| formula | space group | system | functional | remark | result | lab value |
|---|---|---|---|---|---|---|
| V2Ba2Se2OF2 | I4/mmm | - | MACE-MPA-0 (machine-learned potential) | not the ground state | shear modulus (Hill average) 45.37 GPa; Young's modulus (Hill average) 115.1 GPa; elastic constant C11 130.9 GPa; elastic constant C12 56.37 GPa; elastic constant C13 57.25 GPa; elastic constant C33 142.5 GPa | - |
| KCsSeS | P3m1 | - | MACE-MPA-0 (machine-learned potential) | - | shear modulus (Hill average) 7.83 GPa; Young's modulus (Hill average) 19.73 GPa; elastic constant C11 27.74 GPa; elastic constant C12 13.15 GPa; elastic constant C13 6.20 GPa; elastic constant C33 20.19 GPa | - |
| TaNi6Tl | P4/mmm | - | MACE-MPA-0 (machine-learned potential) | - | shear modulus (Hill average) 82.13 GPa; Young's modulus (Hill average) 212.2 GPa; elastic constant C11 273.3 GPa; elastic constant C12 140.9 GPa; elastic constant C13 123.9 GPa; elastic constant C33 218.9 GPa | - |
| CuIrCa2N2 | Pmmm | - | MACE-MPA-0 (machine-learned potential) | - | shear modulus (Hill average) 40.71 GPa; Young's modulus (Hill average) 104.1 GPa; Poisson's ratio (Hill average) 0.279; longitudinal speed of sound in a polycrystal 4.609 km/s; transverse speed of sound in a polycrystal 2.553 km/s; elastic Debye temperature 335.1 K | - |
| ScBrI2 | C2/m | - | rVV10 | - | shear modulus (Hill average) 12.65 GPa; Young's modulus (Hill average) 31.73 GPa; Poisson's ratio (Hill average) 0.254 | - |
| Tl2SBr6 | Fm-3m | - | LC-ωPBE | - | shear modulus (Hill average) 8.56 GPa; Young's modulus (Hill average) 21.59 GPa; elastic constant C11 23.89 GPa; elastic constant C12 10.72 GPa; elastic constant C44 10.20 GPa; highest zone-centre vibration of the computed cell 291.7 cm⁻¹ | - |
| Al2AgSc3 | P4/mmm | - | SevenNet-l3i5 (machine-learned potential) | - | shear modulus (Hill average) 15.91 GPa; Young's modulus (Hill average) 44.54 GPa; elastic constant C11 88.90 GPa; elastic constant C12 64.45 GPa; elastic constant C13 73.40 GPa; elastic constant C33 73.71 GPa | - |
| RbCsS | R-3m | - | PBEsol | - | shear modulus (Hill average) 7.16 GPa; Young's modulus (Hill average) 18.76 GPa; elastic constant C11 25.21 GPa; elastic constant C12 11.42 GPa; elastic constant C13 12.63 GPa | - |
| Mn2Nb3Ta | Fmm2 | - | MACE-MPA-0 (machine-learned potential) | - | shear modulus (Hill average) 46.20 GPa; Young's modulus (Hill average) 128.3 GPa; highest zone-centre vibration of the computed cell 254.1 cm⁻¹; energy of mixing from Nb2Mn and Ta2Mn in the I4/mcm structure 2.727 meV/atom; Poisson's ratio (Hill average) 0.388; longitudinal speed of sound in a polycrystal 5.104 km/s | - |
| Al3PAsSb | Cm | - | SevenNet-0 (machine-learned potential) | - | shear modulus (Hill average) 27.44 GPa; Young's modulus (Hill average) 72.14 GPa; Poisson's ratio (Hill average) 0.315; Vickers hardness (empirical estimate) 4.143 GPa; longitudinal speed of sound in a polycrystal 5.376 km/s; transverse speed of sound in a polycrystal 2.796 km/s | - |
| zinc-blende SiGe | - | pressure: 4.5 GPa | r2SCAN | - | shear modulus (Hill average) 67.08 GPa; Young's modulus (Hill average) 165.5 GPa; elastic constant C11 168.7 GPa; elastic constant C12 70.85 GPa; elastic constant C44 82.86 GPa | - |
| TiHfCN | Pmma | - | PET-MAD-S 1.6 (machine-learned potential) | - | shear modulus (Hill average) 151.0 GPa; Young's modulus (Hill average) 374.9 GPa; Poisson's ratio (Hill average) 0.242; longitudinal speed of sound in a polycrystal 6.834 km/s; transverse speed of sound in a polycrystal 3.988 km/s; elastic Debye temperature 591.4 K | TiHfCN (alloy, Fm-3m): Poisson's ratio = 0.21 (sound velocity) |
| Pt8Mo | I4/mmm | - | PET-OMat-S (machine-learned potential) | - | shear modulus (Hill average) 78.80 GPa; Young's modulus (Hill average) 213.7 GPa; elastic constant C11 353.4 GPa; elastic constant C12 170.3 GPa; elastic constant C13 213.4 GPa; elastic constant C33 323.0 GPa | - |
| Ni2RhTi | I4/mmm | - | MACE-MPA-0 (machine-learned potential) | - | shear modulus (Hill average) 89.65 GPa; Young's modulus (Hill average) 234.8 GPa; elastic constant C11 290.5 GPa; elastic constant C12 182.8 GPa; elastic constant C13 158.5 GPa; elastic constant C33 275.6 GPa | - |
| BTaO4 | I41/amd | - | r2SCAN | - | shear modulus (Hill average) 171.2 GPa; Young's modulus (Hill average) 431.3 GPa; elastic constant C11 602.1 GPa; elastic constant C12 43.48 GPa; elastic constant C13 193.6 GPa | - |
| Zn4Cd2Se3Te3 | P3m1 | - | Stillinger-Weber (force field) | - | shear modulus (Hill average) 25.36 GPa; Young's modulus (Hill average) 66.53 GPa; elastic constant C11 97.35 GPa; elastic constant C12 43.58 GPa; elastic constant C13 38.11 GPa; elastic constant C33 95.42 GPa | - |
| NaZnAsO4 | I-4 | - | PET-OMat-S+D3(BJ) (machine-learned potential) | - | shear modulus (Hill average) 19.19 GPa; Young's modulus (Hill average) 51.16 GPa; elastic constant C11 82.91 GPa; elastic constant C12 42.41 GPa; elastic constant C13 41.59 GPa; elastic constant C33 54.77 GPa | - |
| Sr2BaBPO3 | P63mc | - | MACE-MPA-0 (machine-learned potential) | - | shear modulus (Hill average) 33.31 GPa; Young's modulus (Hill average) 82.17 GPa; highest zone-centre vibration of the computed cell 1197 cm⁻¹; energy of mixing from Sr3BPO3 and Ba3BPO3 in the P63/mmc structure -5.617 meV/atom; Poisson's ratio (Hill average) 0.233; longitudinal speed of sound in a polycrystal 4.790 km/s | - |
| Bi3SbS4Te2 | Cm | - | PET-OMAD-S+D3(BJ) (machine-learned potential) | - | shear modulus (Hill average) 23.41 GPa; Young's modulus (Hill average) 60.35 GPa; highest zone-centre vibration of the computed cell 247.2 cm⁻¹; Poisson's ratio (Hill average) 0.289 | - |
| AlZr5 | Cmmm | - | PET-MAD-S 1.6 (machine-learned potential) | - | shear modulus (Hill average) 27.07 GPa; Young's modulus (Hill average) 73.35 GPa; highest zone-centre vibration of the computed cell 236.6 cm⁻¹; Poisson's ratio (Hill average) 0.355; longitudinal speed of sound in a polycrystal 4.447 km/s; transverse speed of sound in a polycrystal 2.110 km/s | - |
| In2CdSiP4 | I-42m | - | PET-OMAD-S (machine-learned potential) | - | shear modulus (Hill average) 34.43 GPa; Young's modulus (Hill average) 89.16 GPa; elastic constant C11 104.3 GPa; elastic constant C12 56.94 GPa; elastic constant C13 57.66 GPa; elastic constant C33 99.20 GPa | - |
| hexagonal Na3P | - | - | PBEsol | - | shear modulus (Hill average) 15.33 GPa; Young's modulus (Hill average) 38.43 GPa; elastic constant C11 51.27 GPa; elastic constant C12 20.96 GPa; elastic constant C13 6.85 GPa | - |
| Zn3CdTeSe3 | Pm | - | PBEsol | - | shear modulus (Hill average) 23.36 GPa; Young's modulus (Hill average) 61.65 GPa; highest zone-centre vibration of the computed cell 215.8 cm⁻¹; energy of mixing from CdZn3Se4 and CdZn3Te4 in the Pmm2 structure 14.21 meV/atom; Poisson's ratio (Hill average) 0.320; longitudinal speed of sound in a polycrystal 3.973 km/s | - |
| ZnZrIrNi | F-43m | - | SevenNet-l3i5 (machine-learned potential) | - | shear modulus (Hill average) 15.79 GPa; Young's modulus (Hill average) 45.93 GPa; elastic constant C11 170.7 GPa; elastic constant C12 164.8 GPa; elastic constant C44 39.61 GPa; Poisson's ratio (Hill average) 0.454 | - |